LiSeAsS in Cm, +1% biaxial strain in the (100) plane by MN12-SX → computed minimum vertical band gap 1.100 eV, median optical transition energy 1.874 eV
C₁₄H₁₀N₄O₄ in P1̄, No. 2, -0.8% uniaxial strain along [100] by rVV10 → computed minimum vertical band gap 2.466 eV
WSe2 in P-6m2, at 8 GPa by evGW@r2SCAN → computed minimum vertical band gap 2.582 eV [experiment: WSe2 (P63/mmc) at ambient pressure: smallest direct gap 1.62 eV (300 K, piezoreflectance)]
BiCsInK in R3m, No. 160 by LDA → computed minimum vertical band gap 0.655 eV